DFT results

Bi2O2S (Pnnm), +0.5% biaxial strain parallel to (100) by DFT-PBEsol → cell volume per atom 17.5 Å³/atom
Sn7SSe5Te (R3m) by DFT-r2SCAN → cell volume per atom 27.5 Å³/atom
LiScNbCoCu2Al3 (Pm) by PET-OMat-S (machine-learned potential) → cell volume per atom 15.3 Å³/atom
ordered Hf0.5Zr0.5Si2C3 (Cm), +1% biaxial strain parallel to (001) by DFT-HSE06 → cell volume per atom 12.1 Å³/atom
HfMn2Zn3 (P4/mmm) by HSEsol (remark: not the ground state) → cell volume per atom 15.9 Å³/atom
ordered In0.5Al0.5P0.25As0.75 (Cmmm) by DFT-PBEsol → cell volume per atom 20.0 Å³/atom
ordered Sn0.4Si0.2Ge0.4 (R3m) by DFT-r2SCAN → cell volume per atom 27.0 Å³/atom
ordered Al0.25In0.75Se (P1), P1-type order, 50% pairs of dissimilar atoms by rev-vdW-DF2 → cell volume per atom 28.6 Å³/atom
CoNi2Zn (P4/mmm) by DFT-PBEsol → cell volume per atom 11.0 Å³/atom
C3H6N8 (P-1) by r²SCAN+D3(BJ) → cell volume per atom 8.3 Å³/atom [experimental value: volume 8.57 Å³/atom (150 K, diffraction)]
VRu2HfN4 (P3m1) by DFT-r2SCAN → cell volume per atom 10.3 Å³/atom
In3Ag2Co2Sb3 (P3m1) by optPBE-vdW → cell volume per atom 22.4 Å³/atom
SmFeGe (P4/nmm) by DFT-PBEsol → cell volume per atom 18.7 Å³/atom
Ca2ZrBiO6 (P21/c) by DFT-r2SCAN → cell volume per atom 13.7 Å³/atom
WMnFeGa (P-43m) by N12 → cell volume per atom 12.4 Å³/atom
C4H8N2O2Se (P-1), +3% uniaxial strain along [010] by rVV10 → cell volume per atom 9.7 Å³/atom